Simulation summary

CoGeLa in P4/nmm, spin-polarized, FM by DFT (PBEsol) => lattice parameter along the a axis 4.120 angstrom, unit cell dimension c 7.004 angstrom, calculated density 7.556 g/cm³, mean NN distance 2.596 angstrom [measured: CoGeLa (P4/nmm): a = 4.194, c = 7.028 Å (diffraction)]
AsBrC in R3m, ε_biax = -0.5% in the (0001) plane by HSE06+D3 => lattice parameter along the a axis 6.950 angstrom, unit cell dimension c 7.197 angstrom, calculated density 2.761 g/cm³, mean NN distance 1.698 angstrom, smallest first-neighbour distance of arsenic 1.656 angstrom, distance from As to its farthest first-shell neighbor 1.656 angstrom
C5Mo3VW in Amm2, +1% axial strain in the [001] direction by r2SCAN meta-GGA => lattice parameter along the a axis 2.799 angstrom, b 2.892 angstrom, unit cell dimension c 25.29 angstrom, calculated density 9.452 g/cm³, mean NN distance 2.177 angstrom, smallest first-neighbour distance of tungsten 2.186 angstrom
C4H5NO4S in P-1, ε_biax = +1.5% in the (001) plane by HSE06+D3 => lattice parameter along the a axis 6.486 angstrom, b 7.459 angstrom, unit cell dimension c 7.485 angstrom, calculated density 1.767 g/cm³, mean NN distance 1.201 angstrom, smallest first-neighbour distance of nitrogen 1.045 angstrom [measured: C4H5NO4S (P-1): a = 6.331, b = 7.472, c = 7.715 Å (150 K, X-ray diffraction, on the paper's own axes)]
MoWN2 in P-6m2 by r2SCAN meta-GGA => lattice parameter along the a axis 2.861 angstrom, unit cell dimension c 17.25 angstrom, calculated density 12.54 g/cm³, mean NN distance 2.176 angstrom, smallest first-neighbour distance of molybdenum 2.180 angstrom, distance from Mo to its farthest first-shell neighbor 2.229 angstrom
C4HN5 in P21/c, +0.5% axial strain in the [100] direction by r2SCAN+D3(BJ) => lattice parameter along the a axis 6.011 angstrom, b 10.89 angstrom, unit cell dimension c 7.513 angstrom, calculated density 1.613 g/cm³, mean NN distance 1.196 angstrom, smallest first-neighbour distance of hydrogen 1.023 angstrom [measured: C4HN5 (P21/c): a = 6.016, b = 11.217, c = 7.562 Å (single crystal, 200 K, single-crystal X-ray diffraction, on the paper's own axes)]
CdHg3Se2Te2 in R3m, at 2 GPa by r2SCAN meta-GGA => lattice parameter along the a axis 4.447 angstrom, unit cell dimension c 43.47 angstrom, calculated density 7.544 g/cm³, mean NN distance 2.702 angstrom, average of the 4 shortest interatomic distances from the Hg site 2.730 angstrom
CuPt6Zr in P4/mmm, at 16 GPa by r2SCAN meta-GGA => lattice parameter along the a axis 3.886 angstrom, unit cell dimension c 7.691 angstrom, calculated density 18.94 g/cm³, mean NN distance 2.706 angstrom, smallest first-neighbour distance of copper 2.692 angstrom, distance from Cu to its farthest first-shell neighbor 2.748 angstrom
Cd4Cs2KRbSb4 in C2/m, at 4 GPa by r2SCAN meta-GGA => lattice parameter along the a axis 21.78 angstrom, b 4.767 angstrom, unit cell dimension c 8.249 angstrom, calculated density 5.560 g/cm³, mean NN distance 3.062 angstrom, smallest first-neighbour distance of cesium 3.820 angstrom
Al2FeIr2MnNb2 in P-4m2, ε_biax = +0.75% in the (001) plane by DFT (PBEsol) => lattice parameter along the a axis 4.312 angstrom, unit cell dimension c 6.022 angstrom, calculated density 10.90 g/cm³, mean NN distance 2.627 angstrom, smallest first-neighbour distance of iron 2.625 angstrom, distance from Fe to its farthest first-shell neighbor 2.629 angstrom
NbS7SeW3 in P3m1, at 2 GPa by rev-vdW-DF2 => lattice parameter along the a axis 3.201 angstrom, unit cell dimension c 24.20 angstrom, calculated density 7.330 g/cm³, mean NN distance 2.434 angstrom, smallest first-neighbour distance of niobium 2.433 angstrom, distance from Nb to its farthest first-shell neighbor 2.571 angstrom
Al3As6Ga4InSb2 in Cm, +1.2% axial strain in the [100] direction by HSE06 hybrid DFT => lattice parameter along the a axis 14.49 angstrom, b 8.240 angstrom, unit cell dimension c 8.273 angstrom, calculated density 4.814 g/cm³, mean NN distance 2.510 angstrom, smallest first-neighbour distance of antimony 2.590 angstrom
AlOSc3 in Pm-3m, ε_biax = -3% in the (111) plane by r2SCAN meta-GGA => lattice parameter along the a axis 4.322 angstrom, calculated density 3.664 g/cm³, mean NN distance 2.330 angstrom, smallest first-neighbour distance of oxygen 2.161 angstrom, distance from O to its farthest first-shell neighbor 2.161 angstrom, relative change in the (111) interplanar spacing 1.909 %
CdPb3Te4 in R-3m, ε_biax = +2.4% in the (0001) plane by HSE06 hybrid DFT => lattice parameter along the a axis 4.641 angstrom, unit cell dimension c 43.19 angstrom, calculated density 7.696 g/cm³, mean NN distance 3.204 angstrom, smallest first-neighbour distance of lead 3.257 angstrom, distance from Pb to its farthest first-shell neighbor 3.281 angstrom
AlAs6BGa4 in P3m1 by HSE06 hybrid DFT => lattice parameter along the a axis 3.915 angstrom, unit cell dimension c 19.28 angstrom, calculated density 4.973 g/cm³, mean NN distance 2.355 angstrom, smallest first-neighbour distance of gallium 2.420 angstrom, distance from Ga to its farthest first-shell neighbor 2.456 angstrom
AuSbTe in C2/m by r2SCAN meta-GGA => lattice parameter along the a axis 12.21 angstrom, b 4.195 angstrom, unit cell dimension c 7.009 angstrom, calculated density 8.552 g/cm³, mean NN distance 2.687 angstrom, cell angle beta (conventional cell) 105.0 °